Computed values

Q: What does rev-vdW-DF2 give for ZrAuAl (F-43m)?
A: The volume is 20.8 Å³ per atom.

Q: What does DFT (r2SCAN) give for TiNbCu4 (Immm)?
A: The volume is 13.2 Å³ per atom.

Task: estimate the BEEF-vdW result for Ca4BiTeSBr (I-4m2).
Answer: volume 31.0 Å³ per atom

Task: estimate the PET-OMat-S (machine-learned potential) result for Hg2Zn3S2Te3 (R3m) (+0.5% biaxial strain parallel to (10-10)).
Answer: volume 28.6 Å³ per atom

Task: estimate the PET-OMat-S (machine-learned potential) result for SrNiCuAl (R3m).
Answer: volume 20.6 Å³ per atom

Q: What does hybrid DFT (HSE06) give for InGa4P2As3 (R3m) (3 GPa)?
A: The volume is 22.1 Å³ per atom.

Q: What does r2SCAN+D4 give for Sr3CuAg2As3 (R32) (2 GPa)?
A: The volume is 23.3 Å³ per atom.

Task: estimate the Stillinger-Weber (force field) result for wurtzite ZnTe (P63mc) (-0.75% uniaxial strain along [11-20]).
Answer: volume 28.3 Å³ per atom
In experiments on unstrained ZnTe (P63mc), the volume is 27.59 Å³/atom (diffraction).

Q: What does DFT (r2SCAN) give for Sc3InAl2N6 (P3m1)?
A: The volume is 10.6 Å³ per atom.

Q: What does hybrid DFT (HSE06) give for TaNb (P21/m)?
A: The volume is 18.0 Å³ per atom.

Q: What does r2SCAN+rVV10 give for RuPt (P-3m1)?
A: The volume is 14.4 Å³ per atom.

Q: What does DFT (r2SCAN) give for MgCd3Te3S (Cm)?
A: The volume is 32.0 Å³ per atom.

Task: estimate the DFT (PBEsol) result for Ga2AlP3 (I-4m2) (1.5 GPa).
Answer: volume 19.9 Å³ per atom

Q: What does Stillinger-Weber (force field) give for CdZn4Se4Te (R3m) (1 GPa)?
A: The volume is 24.4 Å³ per atom.

Task: estimate the DFT (PBEsol) result for AgMn2TlTe4 (I-42m).
Answer: volume 31.2 Å³ per atom

Task: estimate the rVV10 result for Hf2TiS6 (C2/m).
Answer: volume 21.7 Å³ per atom

Task: estimate the DFT (PBEsol) result for TiS (P-6m2).
Answer: volume 14.3 Å³ per atom
As measured, TiS (R-3m) has a volume of 14.86 Å³/atom (diffraction).

Q: What does DFT (r2SCAN) give for Sr2YSbO6 (C2/m)?
A: The volume is 14.1 Å³ per atom.

Task: estimate the DFT (PBEsol) result for SrAgZnGa (R3m).
Answer: volume 23.1 Å³ per atom

Q: What does rev-vdW-DF2 give for Ga6NP4As (P3m1)?
A: The volume is 19.5 Å³ per atom.

Q: What does PET-OMat-S (machine-learned potential) give for gurimite (Ba3V2O8) (-1% biaxial strain parallel to (0001))?
A: The volume is 16.5 Å³ per atom.
As measured, unstrained Ba3V2O8 (R-3m) has a volume of 15.79 Å³/atom (diffraction).

Task: estimate the Stillinger-Weber (force field) result for Zn5S3SeTe (R3m) (+3% biaxial strain parallel to (10-10)).
Answer: volume 23.1 Å³ per atom

Task: estimate the DFT (r2SCAN) result for Sr4B2O6BrCl (P3m1).
Answer: volume 17.7 Å³ per atom

Q: What does SG4 give for Zr2InS4 (P2/m)?
A: The volume is 24.1 Å³ per atom.